Calculated properties

We ran DFT (r2SCAN) on AuRhTa (space group I4mm, #107) (under biaxial strain of -3.6% in the (001) plane) and found that its unit cell dimension a is 3.245 angstrom, its c-axis lattice parameter is 9.026 angstrom, its density is 16.80 g/cm³, its average nearest-neighbor distance is 2.677 angstrom, its minimum distance from Ta to its nearest neighbors is 2.611 angstrom and its longest center-to-vertex distance in the Ta coordination polyhedron is 3.267 angstrom. When SnNi3 (space group I4/mmm) is calculated with hybrid DFT (HSE06) (remark: doubtful: the reference from which the result counts may be unsound), the ΔEf is -0.1 eV/atom. Experimentally, SnNi3 (LT, P63/mmc) has a formation enthalpy of -99.6 kJ/mol (298 K, nominal composition Ni0.74Sn0.26, tin solution calorimetry). When Ge2TiV (space group Pmm2, #25) (under biaxial strain of +3% in the (100) plane) is calculated with DFT (r2SCAN), the cell volume per atom is 16 Å³ per atom. We ran DFT-PBEsol on ordered CaSe0.8Te0.2 (space group I4/m, #87) and found that its hole effective mass mh* harmonically averaged over directions is 0.371 m_e. When Co4PdPt3 (space group P-6m2, #187) (lattice parameters set to Co4Ni3Pd values) is calculated with PBEsol+SOC, the net magnetization is 1.0 Bohr magnetons per atom. When TiSiO4 (space group I41/a) (+4.5% uniaxial strain along [110]) is calculated with DFT-PBEsol, the cell volume per atom is 9 Å³ per atom. When magnesium germanium diphosphide (space group I-42d, #122) (under an applied pressure of 4.5 GPa) is calculated with hybrid DFT (HSE06), the ΔV/V0 is -5.396 %. When BaIrLa2 (space group R-3m, #166) (+1% equibiaxial strain in (0001), other strain components zero) is calculated with r2SCAN+SOC, the calculated Eg is 0.0 eV. When Al5Co2Ni2Ru (space group P4mm, #99) is calculated with DFT (r2SCAN), the electronic DOS in a window of about ±0.2 eV centered on the Fermi energy is 0.366 states/eV per atom, the near-EF spin polarization is 24.00 % and the largest local magnetic moment (spin contribution) is 0.658 μB. We ran hybrid DFT (HSE06) on CoFe2Mn3 (space group P2/m, #10) (under an applied pressure of 4 GPa) and found that its calculated Eg is 0.0 eV. We ran hybrid DFT (HSE06) on SrSnTeO6 (space group P312) (remark: doubtful) and found that its hole effective mass mh* harmonically averaged over directions is 4.766 m_e. We ran rVV10 on C52H46O4 (space group P-1) (at 1 GPa) and found that its unit cell dimension a is 8.533 angstrom, its length of lattice vector b is 8.967 angstrom, its c-axis lattice parameter is 11.56 angstrom, its density is 1.395 g/cm³, its average nearest-neighbor distance is 1.136 angstrom and its minimum distance from H to its nearest neighbors is 0.997 angstrom. Measurements on C52H46O4 (P-1) find a = 8.924, b = 9.155, c = 11.963 Å (single crystal, 100 K, single-crystal X-ray diffraction, on the paper's own axes). When fcc elemental gallium is calculated with hybrid DFT (HSE06), the electronic DOS in a window of about ±0.2 eV centered on the Fermi energy is 0.333 states/eV per atom and the average electron speed at the Fermi level is 18.78 10⁵ m/s. We ran DFT-PBEsol on La2PdZnO6 (space group R-3) and found that its hole effective mass mh* harmonically averaged over directions is 2.269 m_e. We ran Stillinger-Weber (force field) on CdHg3Zn3Te7 (space group R3m) (+1.2% biaxial strain in the (0001) plane) and found that its energy relative to the unstrained structure is 2.426 meV atom⁻¹ and its mean in-plane stress σ∥ (positive = tensile) is 1.018 GPa. When AuCoNi2Pd4 (space group P4mm, #99) is calculated with EAM (force field), the G_VRH is 48.23 GPa, the Young's modulus (Voigt–Reuss–Hill average) is 132.2 GPa, the stiffness matrix element C11 is 245.9 GPa, the stiffness matrix element C12 is 113.6 GPa, the stiffness matrix element C13 is 155.3 GPa and the stiffness matrix element C33 is 194.5 GPa.